CuGa2O(SeO3)3 (Pmna): theory against experiment

### Volume
| source | value | notes |
|---|---|---|
| r²SCAN | 13.21 Å³/atom | calculated |
| r²SCAN+U | 13.18 Å³/atom | calculated |
| expt. | 13.09 Å³/atom | 173 K, diffraction |